r2SCAN meta-GGA gives Sc2RuIn (space group P4/mmm, No. 123) a V/N of 19 Å³/atom. Experiment gives Sc2RuIn (P4/mmm) a volume of 19.23 Å³/atom (293 K, diffraction).
r2SCAN meta-GGA predicts that Mo3MnB4 (space group Pm, No. 6) has a V/N of 10 Å³/atom.
r2SCAN+rVV10 predicts that PmAg3Te3 (space group R-3, No. 148) has a V/N of 28 Å³/atom.
r2SCAN meta-GGA predicts that inverse perovskite Sm3InN has a V/N of 24 Å³/atom. In the lab, it shows a volume of 23.64 Å³/atom (diffraction).
r2SCAN meta-GGA predicts that Li7VAs4 (space group P42/nmc) has a V/N of 18 Å³/atom.
r2SCAN meta-GGA predicts that Sc2GeTe4 (space group C2/m, No. 12) has a V/N of 30 Å³/atom.
r2SCAN meta-GGA predicts that Pd15WSe32 (space group P-1, No. 2) has a V/N of 21 Å³/atom.
r2SCAN+rVV10 gives ZnB2Se4 (space group I-4) a V/N of 18 Å³/atom.